formula	space group	theory	result	experiment
tetragonal Ca₂YMg₃	P4/mmm	DFT-r2SCAN	states at the Fermi level 0.76 per eV per atom	-
tetragonal LaEuH₅	I4₁md	DFT-r2SCAN	electrons per atom (filled shells, La 5d) 1.8; band centre from the Fermi level (filled shells, La 5d) -3.96 eV; electrons per atom (filled shells, La 4f) 0.2; band centre from the Fermi level (filled shells, La 4f) -3.08 eV; electrons per atom (filled shells, Eu 5d) 1.4; band centre from the Fermi level (filled shells, Eu 5d) -3.88 eV	-
rhombohedral La₂Au₂Zn₁₅	R3̄m	DFT-r2SCAN	electrons per atom (filled shells, La 5d) 3.2; band centre from the Fermi level (filled shells, La 5d) -2.12 eV; electrons per atom (filled shells, La 4f) 0.2; band centre from the Fermi level (filled shells, La 4f) -1.69 eV; electrons per atom (filled shells, Au 5d) 9.7; band centre from the Fermi level (filled shells, Au 5d) -4.94 eV	-
apatite Ca₅(PO₄)₃F	-	DFT-r2SCAN	elastic constant (C11) 152 GPa; elastic constant (C12) 49.2 GPa; elastic constant (C13) 67.0 GPa; elastic constant (C33) 193 GPa; elastic constant (C44) 35.6 GPa	C11 = 139 GPa (apatite), C12 = 44.5 GPa (fluorapatite, sonic velocity), C13 = 56 GPa (fluorapatite, 298 K), C33 = 185.7 GPa (ultrasonic), C44 = 41.5 GPa (fluorapatite, sonic velocity)
alpha-PbO₂	Pbcn	DFT-HSE06	calculated band gap 0.20 eV	PbO2 (β, P42/mnm): optical gap = 1.7 eV
Ba2Mg6ZnGa	R-3m	DFT-r2SCAN	shear modulus 21.8 GPa; Young's modulus 53.0 GPa; Poisson ratio 0.21; density 3.22 g/cm³; hydrostatic bulk modulus 30.8 GPa; universal anisotropy index 0.25	-
tetragonal Ba₅MgIn₄	P4/mmm	DFT-r2SCAN	interband ε2 (3 eV) 4.7; interband ε2 (5 eV) 3.0	-
CsTlSc2S4	P-6m2	DFT-r2SCAN	field gradient Vzz (Sc) 0.63 ×10²¹ V/m²; field gradient's asymmetry (Sc) 0.00; quadrupole coupling size (Sc) 3.35 MHz; highest NQR line (Sc) 0.719 MHz	-
tetragonal Ag₅AlCl₈	I4̄m2	r²SCAN+rVV10	electron mass (in the ab plane) 0.56 m_e; electron mass (along c) 0.43 m_e	-
tetragonal RuRh₄Pd	P4/mmm	DFT-r2SCAN	electrons per atom (filled shells, Ru 4d) 7.1; band centre from the Fermi level (filled shells, Ru 4d) -3.14 eV; electrons per atom (filled shells, Rh 4d) 8.1; band centre from the Fermi level (filled shells, Rh 4d) -3.03 eV; electrons per atom (filled shells, Pd 4d) 9.2; band centre from the Fermi level (filled shells, Pd 4d) -3.23 eV	-
Ta6NbAl	Pm-3	DFT-r2SCAN	mean Bader charge (Ta) 0.02 e; mean Bader charge (Nb) -0.02 e; mean Bader charge (Al) -0.08 e	-
tetragonal LaIn(AsO₄)₂	I4̄	DFT-r2SCAN	shear modulus 39.4 GPa; Young's modulus 108 GPa; Poisson ratio 0.38; density 6.06 g/cm³; hydrostatic bulk modulus 141 GPa; universal anisotropy index 1.1	-
orthorhombic CaCuAl₃	Pnma	DFT-r2SCAN	colour CIELAB (L*) 83; colour CIELAB (a*) -1; colour CIELAB (b*) -2; colour CIELAB (C*) 3	-
rhombohedral Cs₂LiTi₃F₁₂	R3̄m	r²SCAN+U	electron mass (in the ab plane) 18 m_e	-
tetragonal TiV₂W	P4/mmm	DFT-r2SCAN	plasma frequency 5.82 eV; rms Fermi velocity 4.90 ×10⁵ m/s; resistivity times mean free path 7.63 ×10⁻¹⁶ Ω m²; lowest plasma frequency 5.71 eV; highest plasma frequency 6.03 eV; resistivity times mean free path along best axis 7.01 ×10⁻¹⁶ Ω m²	-
orthorhombic MoCr₂B₄	Immm	DFT-r2SCAN	field gradient Vzz (Mo) 6.14 ×10²¹ V/m²; field gradient's asymmetry (Mo) 0.35; quadrupole coupling size (Mo) 3.27 MHz; highest NQR line (Mo) 0.958 MHz; field gradient Vzz (Cr) 2.03 ×10²¹ V/m²; field gradient's asymmetry (Cr) 0.10	-